DFT results

Task: estimate the PBE0@PBE result for Al4SSe3 (P3m1) (biaxial ε∥ = -1.5%, (0001) plane).
Answer: theoretical band gap Eg 2.71 eV

Q: What does PET-OMAD-S (machine-learned potential) give for AlB2-type B2Y (P6/mmm)?
A: The compression modulus is 154 GPa.

Task: estimate the PET-OMAD-S (machine-learned potential) result for Ruddlesden-Popper Ba2O4Pb (I4/mmm).
Answer: lowest optical phonon frequency at Γ (imaginary shown as negative) 58.22 cm^-1

Q: What does PBEsol+D3(BJ) give for AlB3N4 (P-43m) (uniaxial strain ∥ [111]: +4.5%)?
A: The strain energy per atom is 26.30 meV atom⁻¹ and the longitudinal stress in uniaxial tension (+) or compression (−) is 26.68 GPa.

Task: estimate the SevenNet-0 (machine-learned potential) result for Ta2O5 (tantalum oxide) (I4/mmm) (remark: doubtful).
Answer: total energy with respect to the Pmm2 structure 63.54 meV atom⁻¹

Task: estimate the PBE result for Pb2TiTaO6 (lead titanium tantalum oxide) (P4/mmm).
Answer: formation enthalpy -2.22 eV atom⁻¹

Q: What does PET-OMAD-S (machine-learned potential) give for PbSSeZn (R3m)?
A: The atomic volume is 27.0 Å^3/atom.

Q: What does PET-OMat-S (machine-learned potential) give for O2Ti-II (Pbcn) (biaxial ε∥ = +2.4%, (010) plane)?
A: The atomic volume is 10.8 Å^3/atom.
Experimentally, unstrained O2Ti (P42/mnm) has a volume of 10.41 Å³/atom (diffraction).

Task: estimate the PBEsol result for intermetallic Fe2CoNi (P4/mmm) (at the lattice parameters of Fe2CoPd).
Answer: average nearest-neighbor distance 2.563 Å and average nearest-neighbor distance at the 12-coordinate Ni site 2.577 Å

Q: What does rev-vdW-DF2 give for AlB5N4P2 (Cm)?
A: The shortest center-to-vertex distance in the P coordination polyhedron is 1.783 Å and the maximum distance from P to its first-shell neighbors is 1.885 Å.

Task: estimate the PET-OMAD-S (machine-learned potential) result for MgZnSn2O6 (magnesium zinc tin oxide) (R3).
Answer: polycrystalline shear modulus in the Voigt-Reuss-Hill approximation 62.99 GPa, Young's modulus E in the Hill approximation 166.0 GPa, elastic tensor component C11 282.6 GPa, elastic tensor component C12 130.8 GPa, elastic tensor component C13 89.96 GPa and elastic tensor component C33 208.7 GPa

Task: estimate the vdW-DF2 result for GeSi2W5 (Ima2) (biaxial ε∥ = +2.4%, (100) plane) (remark: doubtful: the average over energy may be far from the value at the Fermi level itself, and can even change the other way).
Answer: density of states within about 0.4 eV of the Fermi energy 0.563 states/eV per atom